Computed values

Within PBE, Ag2ZnSnO4 in No. 164 is found to have a formation energy of -0.75 eV atom⁻¹.
Al3B2P3Sb2 in No. 160 (at 4 GPa) was studied in PBE, where its a-axis lattice constant equals 3.730 Å, its lattice parameter c equals 47.60 Å, its density ρ equals 3.813 g cm⁻³, its mean nearest-neighbour distance equals 2.244 Å and its average distance from the Al site to its first coordination shell equals 2.380 Å.
Within PBE, MnFeNi6 in No. 225 is found to have a K0 of 188 GPa.
β1-trinickel silicide (under biaxial strain of +2.4% in the (111) plane) was studied in PBE, where its softest optical mode frequency at q = 0 (negative if unstable) equals 165.9 cm^-1.
Within PBEsol, a sheet of ScAlO3 is found to have a softest optical mode frequency at q = 0 (negative if unstable) of -67.86 cm^-1.
Within PET-OMat-S (machine-learned potential), Sr2GaNbO6 in No. 123 ([100], [001] shear strain component = +3.6%) is found to have a strain energy per atom of 4.416 meV atom⁻¹ and a τ of 3.025 GPa.
TiRuO3 in No. 161 (+1% [0001] uniaxial strain) was studied in r2SCAN, where its mean ε_trans equals -0.499 %.
Within PBE+D3, 1T-tin diselenide (ε = +2% along [1-100], all other strain components zero) is found to have a strain energy per atom of 2.937 meV atom⁻¹ and a uniaxial stress (tension positive) of 1.870 GPa.
Within MS2, NaVSeS in No. 187 (at the lattice parameters of NaNbSeS) is found to have a calculated bandgap of 0.00 eV.
Within HSEsol, HfVS4 in No. 12 (FM ordering) is found to have a magnetic moment of 0.17 Bohr magnetons per atom.
Within LDA, ordered Sn0.5Ge0.5O in No. 129 (under biaxial strain of -0.75% in the (001) plane) is found to have a V/N of 14.8 Å³/atom.
Zn8S5Se3 in P3m1 (+2% uniaxial strain along [1-100]) was studied in PBEsol, where its directional harmonic mean hole mass ⟨1/mh*⟩⁻¹ equals 0.387 m_0, its strain energy per atom equals 2.070 meV atom⁻¹ and its uniaxial stress (tension positive) equals 1.753 GPa.
BaSrTi2O6 (BST50) in No. 99 (under biaxial strain of +1.5% in the (001) plane) was studied in PBEsol (remark: doubtful), where its directional harmonic mean hole mass ⟨1/mh*⟩⁻¹ equals 1.183 m_0.
Au in Fm-3m was studied in SevenNet-0 (machine-learned potential), where its longitudinal sound velocity vl (polycrystalline) equals 2.840 km s⁻¹, its speed of sound (shear waves, polycrystal) equals 0.665 km s⁻¹ and its Debye temperature ΘD from the average sound velocity equals 86.07 K. Experimentally, it has a longitudinal speed of sound of 3.24 km/s (approximate), a transverse speed of sound of 1200 m/s, or 1.2 km/s (293 K, hard-drawn) and a Debye temperature of 165 K (fcc, 0 K, calorimetric).
Within PBE, Cu2CoSiTe4 in No. 121 (remark: not the ground state) is found to have a density ρ of 5.724 g cm⁻³, a mean nearest-neighbour distance of 2.563 Å, an a-axis lattice constant of 5.948 Å, a lattice parameter c of 11.88 Å and an average of the 4 shortest interatomic distances from the Te site of 2.575 Å.
Within vdW-DF-cx, ordered PbSe0.5Te0.5 in No. 166 is found to have a calculated minimum direct energy gap of 0.625 eV. Experimentally, PbSe0.5Te0.5 (alloy, Fm-3m) has a band gap of 0.3 eV (300 K, optical gap).